Calculated properties

Formula; Space group; Theory; Atomic volume [A^3/atom]; experimental value
Rb₂TeBrF₆; #225; DFT (PBEsol); 23.9; -
ZrSiO₄; #65; MACE-MPA-0 (machine-learned potential); 10.5; ZrSiO4 (I41/amd): volume 10.90 Å³/atom (diffraction)